AlGa₅In (P4/mmm, No. 123) was studied in r²SCAN, where its plasma energy ħω_p equals 8.82 eV, its root mean square (RMS) electron velocity on the Fermi surface equals 13.0 ×10⁵ m/s, its ρλ equals 8.71 ×10⁻¹⁶ Ω m², its smallest intraband plasma frequency equals 7.83 eV, its largest intraband plasma frequency equals 9.27 eV and its electrical resistivity times electron mean free path (ρ·λ) for transport along the best axis equals 7.97 ×10⁻¹⁶ Ω m².

Within r²SCAN, Ga₂La₃Sr (Pmc2₁, No. 26) is found to have an average Bader volume of Sr of 23.0 Å3, an average Bader volume of La of 29.7 Å3 and an average Bader volume of Ga of 40.4 Å3.

ErHoK₂Te₄ (P2/m, No. 10) was studied in r2SCAN+rVV10, where its V/N equals 34.4 Å³ per atom.

Cr3O8 (Pnnm) was studied in r2SCAN+U, where its bulk modulus B equals 34 GPa.

Ir₂RhY₃ (P4/mmm, No. 123) was studied in r²SCAN, where its unscreened intraband plasma energy equals 4.03 eV, its energy of the lowest plasmon mode equals 11.15 eV, its quasi-static Q_LSPR (−ε_1/ε_2) at 633 nm equals 0.83, its absorptance averaged over the solar spectrum in the opaque limit equals 37 %, its VLT (10 nm film) equals 47 % and its spectral width of the hyperbolic regime equals 0.00 eV.

CuMnCaC (P4/nmm, No. 129) was studied in r²SCAN, where its elastic stiffness C11 equals 185 GPa, its elastic stiffness C12 equals 84.1 GPa, its elastic stiffness C13 equals 31.2 GPa, its elastic stiffness C33 equals 152 GPa, its elastic stiffness C44 equals 15.2 GPa and its elastic stiffness C66 equals 106 GPa.

Within r2SCAN+U, K2Fe(SO4)2·2H2O (P-1) is found to have a bulk modulus B of 39 GPa.

Within r²SCAN, In₃CuBa₂ (Cm, No. 8) is found to have a rigidity modulus of 15.2 GPa, an E of 39.5 GPa, a Poisson ratio of 0.30, a volumetric mass density of 6.26 g/cm3, a bulk modulus (K) of 31.0 GPa and a universal anisotropy of 2.2.

Ru₂Ba₄Na₂O₁₁ (Amm2, No. 38) was studied in r²SCAN, where its nearest-neighbour Ru–O distance equals 1.78 Å, its nearest-neighbour Na–O distance equals 2.19 Å and its nearest-neighbour Ba–O distance equals 2.69 Å.

Within r2SCAN+U, CoP2O7 (P21/c) is found to have an electric field gradient (EFG) V_zz at cobalt nuclei of -14.6 ×10²¹ V/m², a η_Q(Co) of 0.16, a size of the Co NMR quadrupolar coupling C_Q of 148 MHz and a highest Co NQR frequency of 31.7 MHz.

Within r²SCAN, Al₃GaAg₃ (P6₃/m, No. 176) is found to have a V/N of 16.7 Å³ per atom.

Within r2SCAN+rVV10, EuPb₂I₆ (R-3m, No. 166) is found to have a number of electrons in occupied 5p states per I atom of 5.3 and a centroid of the occupied I 5p PDOS (E_VBM = 0) of -3.72 eV.

Within r2SCAN+rVV10, KCs₃Br₄ (Cmmm, No. 65) is found to have an average Bader volume of Cs of 40.4 Å3, an average Bader volume of K of 24.1 Å3 and an average Bader volume of Br of 48.9 Å3.

W₂La₂N₅ (P4/mmm, No. 123) was studied in r²SCAN, where its rigidity modulus equals 115 GPa, its E equals 292 GPa, its Poisson ratio equals 0.27, its volumetric mass density equals 9.71 g/cm3, its bulk modulus (K) equals 202 GPa and its universal anisotropy equals 0.66.

ThCo (Cmcm) was studied in r²SCAN, where its plasma energy ħω_p equals 5.41 eV, its root mean square (RMS) electron velocity on the Fermi surface equals 5.89 ×10⁵ m/s, its ρλ equals 10.4 ×10⁻¹⁶ Ω m², its smallest intraband plasma frequency equals 4.02 eV, its largest intraband plasma frequency equals 6.01 eV and its electrical resistivity times electron mean free path (ρ·λ) for transport along the best axis equals 8.27 ×10⁻¹⁶ Ω m².

Within r²SCAN, Sn₂Ga₂SrBa₂ (Immm, No. 71) is found to have an interband part of Im ε(ω) at a photon energy of 3 eV of 12 and an interband part of Im ε(ω) at a photon energy of 5 eV of 5.4.

Within r2SCAN shifted to the HSE06 gap with spin–orbit coupling, SrK₂I₂Cl₂ (I4/mmm, No. 139) is found to have a real part of the refractive index at 589 nm with the electric field perpendicular to c of 1.72 and a n (E ∥ c, λ = 589 nm) of 1.75.

Within r2SCAN shifted to the HSE06 gap, Mo₃U₃Cs₄O₂₀ (P1, No. 1) is found to have a zero-frequency electronic refractive index of 1.86, an electronic dielectric constant of 3.45, a RI at 589 nm of 1.90, a Δn(λ → ∞) of 0.053, a birefringence at 589 nm of 0.043 and an Abbe no. of 29.

YCu2O4 (C2/c) was studied in r²SCAN, where its average net Bader charge per Y atom equals 2.27 e, its average net Bader charge per Cu atom equals 1.18 e and its average net Bader charge per O atom equals -1.16 e.

RbCd4As3 (R-3m) was studied in r2SCAN+rVV10, where its V/N equals 26.7 Å³ per atom. In the lab, it shows a volume of 26.70 Å³/atom (200 K, diffraction).

SnRh₅Ge (P4/mmm, No. 123) was studied in r²SCAN, where its CIELAB lightness L* equals 82, its a* (CIELAB colour) equals 0.00, its b* equals -1 and its colour coordinate C* (CIELAB) equals 1.

Within r²SCAN, TiAc₂BaN₄ (Cmcm, No. 63) is found to have a number of electrons in occupied 5p states per Ba atom of 5.9, a centroid of the occupied Ba 5p PDOS (E_VBM = 0) of -12.93 eV, a number of electrons in occupied 6d states per Ac atom of 1.5, a centroid of the occupied Ac 6d PDOS (E_VBM = 0) of -1.92 eV, a number of electrons in occupied 5f states per Ac atom of 0.4 and a centroid of the occupied Ac 5f PDOS (E_VBM = 0) of -1.93 eV.

Within r²SCAN, Cr₂La₂Ge₂N (C2/m, No. 12) is found to have an average net Bader charge per La atom of 1.51 e, an average net Bader charge per Cr atom of 0.62 e, an average net Bader charge per Ge atom of -1.26 e and an average net Bader charge per N atom of -1.74 e.

Dy₂ZnS₂O₁₄Te₂ (P-1, No. 2) was studied in r²SCAN, where its energy offset between the first and second valence bands equals 0.37 eV.